According to LDA, Hg4Zn2Se5Te in P3m1 has a calculated VBM–CBM gap of 0.0 eV. At the BEEF-vdW level, cubic FeIr7 in Fm-3m (remark: not the ground state) shows a total magnetic moment per atom of 0.5 Bohr magnetons per atom. At the r2SCAN+rVV10 level, C21H12OTe2 in P2/c (remark: doubtful: the cells may differ in a second way, such as a distortion that only some of them made, so their differences needn't come from the stated change) shows an average volume per atom of 11 Å^3/atom. At the rSCAN level, rhombohedral Ga3Al2P4Sb in R3m shows a calculated VBM–CBM gap of 0.3 eV. At the r²SCAN level, an ultrathin sheet of Sn3S4Se2 (biaxial in-plane strain ε = +0.75%) shows a hole eff. mass (directional harmonic avg.) of 0.432 m0, a strain energy of 1.211 meV atom⁻¹ and an average in-plane stress σ2D (+ tensile, − compressive) of 0.676 N/m. At the HSE06 level, hexagonal BaRu3Cu2 in P6/mmm shows a formation energy from the elements of 0.4 eV atom⁻¹. At the rVV10 level, rhombohedral Bi2SbGaTe6 in R3m shows a formation energy from the elements of -0.2 eV atom⁻¹. According to r²SCAN, cubic Ni6BBi2 in Fm-3m has an electronic density of states near the Fermi level (within about 0.2 eV) of 0.787 states/eV per atom. According to rev-vdW-DF2, NaAg2PCl6 in R3 has a formation energy from the elements of -0.8 eV atom⁻¹. At the GW (G0W0@PBE) level, Nb2MoO8 in Cmm2 shows a photon energy at which the absorption coefficient reaches 10 μm⁻¹ of 3.744 eV, a reflectance R at λ = 589 nm of 16.95 %, a real part of the complex refractive index at 589 nm of 2.400, a k (589 nm) of 0.000, a real part of the complex refractive index at 193 nm of 2.070 and a k (193 nm) of 1.545. At the GW (G0W0@PBE) level, wurtzite BeO shows a calculated VBM–CBM gap of 10.4 eV. In experiments on it, the band gap is 10.6 eV. According to HSE06, Ba3CaHf2Se8 in P-3m1 has a density of 5.088 g/cm3, a mean NN distance of 2.648 Å, a lattice parameter a of 7.607 Å, a c-axis lattice parameter of 9.383 Å and an average distance from the Se site to its first coordination shell of 2.464 Å. At the PET-OMat-S (machine-learned potential) level, trigonal Sn3SeTe2 in P-3m1 shows an average volume per atom of 31 Å^3/atom. According to vdW-DF-cx, tetragonal Sr2CuInO3S in P4/nmm has a photon energy at which the absorption coefficient reaches 10 μm⁻¹ of 2.753 eV, a reflectance R at λ = 589 nm of 19.47 %, a real part of the complex refractive index at 589 nm of 2.569, a k (589 nm) of 0.148, a real part of the complex refractive index at 193 nm of 2.367 and a k (193 nm) of 1.747. According to PBEsol, rhombohedral InGaF6 in R-3 has a static relative permittivity of 6. At the HSE06 level, keatite (SiO2) in P43212 (+1.5% uniaxial strain along [001]) shows a calculated Eg (direct) of 7.486 eV. Experimentally, unstrained SiO2 (P42/mnm) has an optical gap of 8.75 eV (single crystal, 290 K, optical absorption threshold). According to DSH, orthorhombic C2N2Se in Cmce has a calculated Eg (direct) of 7.111 eV. At the r²SCAN level, tetragonal Mg4AgAl3 in P4/mmm shows a lattice parameter a of 2.983 Å, a c-axis lattice parameter of 16.81 Å, a density of 3.175 g/cm3 and a mean NN distance of 2.959 Å. At the LDA (VWN) level, tetragonal ZrCoGa5 in P4/mmm shows a calculated VBM–CBM gap of 0.0 eV. According to PBEsol, Cd2GeS4 in I-42m has a hole eff. mass (directional harmonic avg.) of 0.841 m0, a GH of 14.57 GPa, a VRH Young's modulus of 38.11 GPa, a C11 of 47.12 GPa and a C12 of 21.22 GPa. At the PBEsol level, monoclinic Ag2CdGeTe3Se in Cm shows a frequency of the lowest Γ-point optical mode (negative values denote imaginary frequencies) of 26.76 cm^-1. According to WC, orthorhombic ZrCoGe in Pnma has an electronic density of states near the Fermi level (within about 0.4 eV) of 0.723 states/eV per atom. According to rev-vdW-DF2, cubic LiLuNiPb in F-43m (+1.5% biaxial strain in (001), no Poisson relaxation) (remark: doubtful: the gap is so narrow that the bands may be inverted) has a hole eff. mass (directional harmonic avg.) of 0.214 m0. At the r2SCAN+rVV10 level, orthorhombic SnGeSe2 in Pmn2_1 (+0.5% axial strain in the [100] direction) shows a longest center-to-vertex distance in the Sn coordination polyhedron of 2.761 Å and a mean ε_trans of -0.200 %. According to r²SCAN, Ti3NbN in Pm-3m has a K0 of 181 GPa. At the AM05 level, Sn2LaTaO6 in R-3 shows a formation energy from the elements of -2.3 eV atom⁻¹. According to r2SCAN+rVV10, Al3B3Sb4As2 in P3m1 has an electronic density of states near the Fermi level (within about 0.4 eV) of 0.077 states/eV per atom. At the PBEsol level, tetragonal Sc2GaAlN4 in P4mm shows a C33 of 403.6 GPa, a C44 of 180.0 GPa, a ν_VRH of 0.213, a polycrystalline longitudinal elastic wave velocity vl of 9.245 km/s, an isotropic aggregate VS of 5.584 km/s and a Debye characteristic temperature from elastic data of 848.7 K. According to PBEsol, Hf2TiVO8 in Pmmm has a calculated VBM–CBM gap of 0.0 eV. According to r2SCAN+rVV10, orthorhombic Nb8Fe in Fmmm has an average volume per atom of 17 Å^3/atom. At the r²SCAN level, Ti2Fe2Rh2GaAl in P-4m2 shows a formation energy from the elements of -0.7 eV atom⁻¹. According to r²SCAN, orthorhombic C4H10NO5Re in Pca2_1 (at 2 gigapascals) (remark: doubtful) has an electron effective mass of 6.91 m0.